Calculated properties

- tetragonal Ca2MgPd3Sb4 [P-4m2, tetragonal], yttrium at the calcium position (YCa), 1 in 8: DFT-PBEsol ΔE_sub -0.11 eV
- tetragonal CsTl2NbTe4(100) [I-42m, tetragonal], 12.3 Å film: optB88-vdW ionization potential 5.18 eV
- hexagonal ZrNi2Si [P6_3/mmc, hexagonal]: DFT-r2SCAN heat of formation -0.76 eV atom⁻¹
- tetragonal BaMgAg(100) [P4/nmm, tetragonal], 7.0 Å film: DFT-PBEsol work function φ 2.82 eV
- tetragonal Sc2Cu2Zn [P4/mbm, tetragonal]: DFT-PBEsol heat of formation -0.26 eV atom⁻¹
- cubic rubidium hexaiodopalladate: DFT-r2SCAN atomic volume 40.4 A^3/atom; vs measured: volume 38.87 Å³/atom (diffraction)
- orthorhombic Zr5Si3 [Fmmm, orthorhombic], gallium at the silicon position (GaSi) (9-fold site), 1 in 12: MS1 DOS within ~0.4 eV of E_F 0.934 states/eV per atom
- tetragonal La2Ir4SbAs3 [P-4m2, tetragonal], neutral antimony-on-arsenic antisite (SbAs) (5-fold site), 30-atom cell, from the pure elements: DFT-PBEsol formation energy E_f 0.42 eV
- monoclinic NaH2I [P2_1/m, monoclinic], calcium at the sodium position (CaNa), 25% Ca: rev-vdW-DF2 (remark: doubtful) total magnetization of the cell 0.375 Bohr magnetons, maximum spin magnetic moment on a single atom 0.077 Bohr magnetons
- monoclinic Ti5Nb3CN7 [Cm, monoclinic]: DFT-PBEsol DOS within ~0.4 eV of E_F 0.407 states/eV per atom
- W4Pt5Cu [P4/mmm], (101) surface, 10.8 Å film: DFT (LDA) DOS within ~0.2 eV of E_F 0.759 states/eV per atom
- Li2BaGeO4 [I-42m]: DFT-PBEsol (remark: doubtful) hole effective mass (harmonic mean over directions) 1.163 mₑ
- MgCd2Zn2O5 [I-4m2], Hg substituting for Zn, 1 in 10: MACE-MPA-0 (machine-learned potential) ΔE_sub 2.53 eV
- oP10-iron tetraboride(010), 10.5 Å film: DFT-PBEsol mean nearest-neighbor separation 1.740 Å, z_max − z_min of the slab's atomic positions 9.943 Å, minimum interatomic distance 1.632 Å
- hexagonal HfPdSi [P-62m, hexagonal]: PET-OMat-S (machine-learned potential) heat of formation -0.89 eV atom⁻¹
- trigonal SnAg2InBi [P3m1, trigonal]: DFT-r2SCAN DOS within ~0.4 eV of E_F 0.364 states/eV per atom
- hexagonal La6RhSn2 [P-62m, hexagonal]: r²SCAN+D3(BJ)-ATM+SOC DOS within ~0.2 eV of E_F 1.293 states/eV per atom
- tetragonal Y2Rh5P2 [P4/mmm, tetragonal]: DFT-r2SCAN DOS within ~0.4 eV of E_F 0.449 states/eV per atom
- Ti3WSi8 [C222], neutral Si vacancy (next to 9 Si, 4 Ti and 1 W), 24-atom cell: SCAN DOS within ~0.4 eV of E_F 0.363 states/eV per atom
- monoclinic Mn2Fe4PdNi5 [P2/m, monoclinic], neutral vacancy on the nickel sublattice (VNi) (next to 6 Fe, 2 Mn, 3 Ni and 1 Pd), 24-atom cell: optPBE-vdW DOS within ~0.4 eV of E_F 1.175 states/eV per atom, spin polarization P close to the Fermi level -2.44 %, total magnetization of the cell 36.41 Bohr magnetons, maximum spin magnetic moment on a single atom 2.842 Bohr magnetons
- monoclinic CdSbO2F [P2_1/m, monoclinic]: rVV10 hole effective mass (harmonic mean over directions) 0.948 mₑ
- orthorhombic TiMnPdCd [Pmmm, orthorhombic]: DFT-PBEsol (remark: doubtful) theoretical bandgap energy 0.00 eV
- In3GaSe3S, tin at the gallium position (SnGa) in a sheet, 1 in 4: WC (remark: doubtful: it includes the strain energy of another functional's geometry) ΔE_sub 1.20 eV
- orthorhombic In3Al2B3P8 [P222, orthorhombic]: MACE-MPA-0 (machine-learned potential) Hill-averaged shear modulus G_H 34.59 GPa, Young's modulus E in the Hill approximation 91.24 GPa, maximum zone-centre vibrational frequency of the computational cell 494.9 cm⁻¹, Voigt-Reuss-Hill Poisson ratio ν_VRH 0.319, hardness (Vickers, empirical estimate) 5.222 GPa, longitudinal acoustic velocity (polycrystalline average) 5.914 km/s
- ilmenite-type zinc metagermanate [R-3, rhombohedral]: rMS-RPBEl heat of formation -1.40 eV atom⁻¹
- monoclinic Na2ScCrSe4 [P2/m, monoclinic], sulfur at the selenium position (SSe) (next to 1 Cr, 3 Na and 2 Sc), 1 in 16: GW (G0W0 from r²SCAN) theoretical maximum gap around the Fermi energy 2.026 eV, theoretical electronic gap between occupied and empty levels 2.026 eV
- monoclinic La2YAg [C2/m, monoclinic], neutral silver interstitial (Ag_i), 32-atom cell: r²SCAN+D3(BJ)-ATM DOS within ~0.4 eV of E_F 1.045 states/eV per atom
- YMn2B2 [I4/mmm], neutral Mn-on-Y antisite, 25-atom cell: PBEsol+DMFT largest long-lived d-shell local moment in the paramagnetic state 4.031 Bohr magnetons, largest instantaneous d-shell magnetic moment 4.121 Bohr magnetons
- elpasolite K2NaCrF6(110), 5.8 Å film: HISS theoretical bandgap energy 6.42 eV
- tetragonal MoNi2Al [P4/mmm, tetragonal]: r²SCAN+rVV10 DOS within ~0.2 eV of E_F 0.780 states/eV per atom, Fermi velocity averaged over the Fermi surface 3.955 10⁵ m/s
- Zr3AlO [Cmcm], neutral Zr vacancy (15-fold site), 30-atom cell, from the pure elements: DFT-PBEsol formation energy E_f 2.71 eV
- monoclinic Zr2TiS6 [C2/m, monoclinic], nanosheet, 2 layers: HISS theoretical E_g (direct) 1.968 eV